NaSnN in P6₃mc by r2SCAN+D3(BJ) -> unit-cell edge length a 3.317 Å, unit-cell edge length c 10.73 Å, ρ 5.056 g/cm³, mean NN distance 2.286 Å [experiment: a = 3.331, c = 10.892 Å (220 K, diffraction)]
chalcopyrite zinc silicon diarsenide, pressurized to 0.5 GPa by r²SCAN -> unit-cell edge length a 5.594 Å, unit-cell edge length c 10.90 Å, ρ 4.736 g/cm³, mean NN distance 2.382 Å, d_min(Si–first shell) 2.361 Å, longest center-to-vertex distance in the Si coordination polyhedron 2.361 Å [experiment: ZnSiAs2 (I-42d) at ambient pressure: a = 5.61, c = 10.88 Å; ZnSiAs2 (chalcopyrite, I-42d) at ambient pressure: density = 4.7 g/cm³]
HgZn3Te4 in Amm2 by r²SCAN -> unit-cell edge length a 4.399 Å, lattice parameter b 8.810 Å, unit-cell edge length c 12.47 Å, ρ 6.234 g/cm³, mean NN distance 2.672 Å
NaSrInF6 in P312, at 5 GPa by r²SCAN -> unit-cell edge length a 5.588 Å, unit-cell edge length c 4.869 Å, ρ 4.280 g/cm³, mean NN distance 2.113 Å, d_min(Sr–first shell) 2.377 Å, longest center-to-vertex distance in the Sr coordination polyhedron 2.377 Å
carborundum in P-6m2, uniaxial [0001] strain of -3% by r2SCAN+rVV10 -> unit-cell edge length a 3.079 Å, unit-cell edge length c 6.623 Å, ρ 2.449 g/cm³, mean NN distance 1.778 Å, d_min(Si–first shell) 1.778 Å, longest center-to-vertex distance in the Si coordination polyhedron 1.778 Å [experiment: unstrained SiC (moissanite, P63mc): density = 3.22 g/cm³ (synthetic)]
TiHfTaGe₆ in P2, pressurized to 3 GPa by r²SCAN -> unit-cell edge length a 4.942 Å, lattice parameter b 6.813 Å, unit-cell edge length c 4.952 Å, ρ 9.672 g/cm³, mean NN distance 2.659 Å, d_min(Ta–first shell) 2.678 Å
Pb₃CdSe₂Te₂ in R-3m by HSE06 -> unit-cell edge length a 4.398 Å, unit-cell edge length c 43.12 Å, ρ 7.914 g/cm³, mean NN distance 3.079 Å
Fe5NiGa2 in I4/mmm by r²SCAN -> unit-cell edge length a 5.040 Å, unit-cell edge length c 7.541 Å, ρ 8.275 g/cm³, mean NN distance 2.520 Å, d_min(Ni–first shell) 2.520 Å, longest center-to-vertex distance in the Ni coordination polyhedron 2.594 Å
sodium hydroselenide in Ama2 by PBEsol -> unit-cell edge length a 7.647 Å, lattice parameter b 6.439 Å, unit-cell edge length c 6.037 Å, ρ 2.301 g/cm³, mean NN distance 1.964 Å
BaPdGeSi₂ in I4mm by r²SCAN -> unit-cell edge length a 4.457 Å, unit-cell edge length c 10.39 Å, ρ 5.997 g/cm³, mean NN distance 2.673 Å
CdHgZn₆S₈ in P3m1 by r²SCAN -> unit-cell edge length a 3.879 Å, unit-cell edge length c 25.76 Å, ρ 4.758 g/cm³, mean NN distance 2.364 Å
HRhS₂ in Pmn2₁, (010) plane strained biaxially by +2% by HSE06+D3 -> unit-cell edge length a 3.596 Å, lattice parameter b 7.631 Å, unit-cell edge length c 4.681 Å, ρ 4.345 g/cm³, mean NN distance 1.853 Å, d_min(Rh–first shell) 2.365 Å
Ga₃P₂As in P3m1, (0001) plane strained biaxially by -0.75% by PBEsol -> unit-cell edge length a 3.867 Å, unit-cell edge length c 9.577 Å, ρ 4.634 g/cm³, mean NN distance 2.362 Å, d_min(As–first shell) 2.400 Å, longest center-to-vertex distance in the As coordination polyhedron 2.443 Å
InGaSTe in Pm, (001) plane strained biaxially by +1% by PBEsol -> unit-cell edge length a 4.849 Å, lattice parameter b 4.094 Å, unit-cell edge length c 10.56 Å, ρ 5.457 g/cm³, mean NN distance 2.533 Å, d_min(S–first shell) 2.331 Å
ordered Sr₀.₇₅Ca₀.₂₅Se₂ in P2, uniaxial [001] strain of +2.4% by HSE06 -> unit-cell edge length a 8.731 Å, lattice parameter b 4.652 Å, unit-cell edge length c 9.484 Å, ρ 4.510 g/cm³, mean NN distance 2.656 Å, d_min(Se–first shell) 2.409 Å
rhombohedral LaFeO3 in R-3c, -1.2% biaxial strain in the (0001) plane by r²SCAN -> unit-cell edge length a 5.544 Å, unit-cell edge length c 13.54 Å, ρ 6.709 g/cm³, mean NN distance 2.074 Å, d_min(Fe–first shell) 1.995 Å, longest center-to-vertex distance in the Fe coordination polyhedron 1.995 Å [experiment: unstrained LaFeO3 (orthorhombic perovskite, Pbnm setting, Pnma): density = 6.656 g/cm³ (X-ray density)]
Cs₄Pt₂S₂TeSe in Cm, pressurized to 2 GPa by r²SCAN -> unit-cell edge length a 8.529 Å, lattice parameter b 10.59 Å, unit-cell edge length c 7.568 Å, ρ 6.477 g/cm³, mean NN distance 2.855 Å, d_min(Se–first shell) 2.480 Å
AlGa₂NAs₂ in Imm2, uniaxial [100] strain of +2.25% by r²SCAN -> unit-cell edge length a 3.789 Å, lattice parameter b 3.774 Å, unit-cell edge length c 15.29 Å, ρ 5.016 g/cm³, mean NN distance 2.231 Å, d_min(Al–first shell) 2.046 Å
Mg₂Zn₃SSe₄ in R3m by r²SCAN -> unit-cell edge length a 4.035 Å, unit-cell edge length c 49.81 Å, ρ 4.203 g/cm³, mean NN distance 2.447 Å
Y₂CuAl₃ in Cm by r²SCAN -> unit-cell edge length a 10.38 Å, lattice parameter b 4.455 Å, unit-cell edge length c 7.176 Å, ρ 4.399 g/cm³, mean NN distance 2.724 Å, conventional unit cell angle β 132.8 deg
CrS2 in P-3m1 by r2SCAN+rVV10 -> unit-cell edge length a 3.350 Å, unit-cell edge length c 5.318 Å, ρ 3.729 g/cm³, mean NN distance 2.351 Å, mean Cr–neighbor distance (6 nearest neighbors) 2.351 Å
NaLiTa₂S₄ in P-3m1 by HSE06 -> unit-cell edge length a 3.352 Å, unit-cell edge length c 13.56 Å, ρ 6.542 g/cm³, mean NN distance 2.531 Å, d_min(Na–first shell) 2.792 Å, longest center-to-vertex distance in the Na coordination polyhedron 2.792 Å
InAl₂PAs₂ in Cm by r²SCAN -> unit-cell edge length a 13.47 Å, lattice parameter b 4.053 Å, unit-cell edge length c 5.751 Å, ρ 4.084 g/cm³, mean NN distance 2.438 Å, conventional unit cell angle β 115.1 deg
CdInPSe in R3m, uniaxial [0001] strain of -1.5% by r²SCAN -> unit-cell edge length a 4.247 Å, unit-cell edge length c 20.74 Å, ρ 5.184 g/cm³, mean NN distance 2.563 Å, d_min(P–first shell) 2.527 Å, longest center-to-vertex distance in the P coordination polyhedron 2.557 Å